Q: What does LC-ωPBE give for LaRbSeTe (R3m)?
A: The theoretical minimum direct energy gap is 7.588 eV.

Q: What does HSE give for Br2I4InRb2Sc (P-1)?
A: The theoretical minimum direct energy gap is 2.904 eV.

Q: What does HISS give for CaLi2S4Si (I-42m)?
A: The theoretical minimum direct energy gap is 4.211 eV.

Q: What does GW (G0W0@r2SCAN) give for Pb2SSe3Zn2 (R3m)?
A: The theoretical minimum direct energy gap is 1.669 eV.

Q: What does HSE give for Ge2HfO8Pb (Cmm2)?
A: The theoretical minimum direct energy gap is 2.528 eV.

Q: What does HISS give for titanium dioxide (TiO2) (Pna21) (-2% uniaxial deformation along [010])?
A: The theoretical minimum direct energy gap is 5.748 eV.
In experiments on unstrained TiO2 (anatase, I41/amd), the smallest direct gap is 3.98 eV (experiment quoted from earlier work).

Q: What does HSE give for Cd2MgSeTe2 (Cm) (at p = 2 GPa)?
A: The theoretical minimum direct energy gap is 2.055 eV.

Q: What does HSE give for cristobalite-type NOP (I212121) ((010) in-plane biaxial strain of -1%)?
A: The theoretical minimum direct energy gap is 7.218 eV, the energy relative to the unstrained structure is 1.862 meV/atom and the mean in-plane stress σ∥ (positive = tensile) is -1.981 GPa.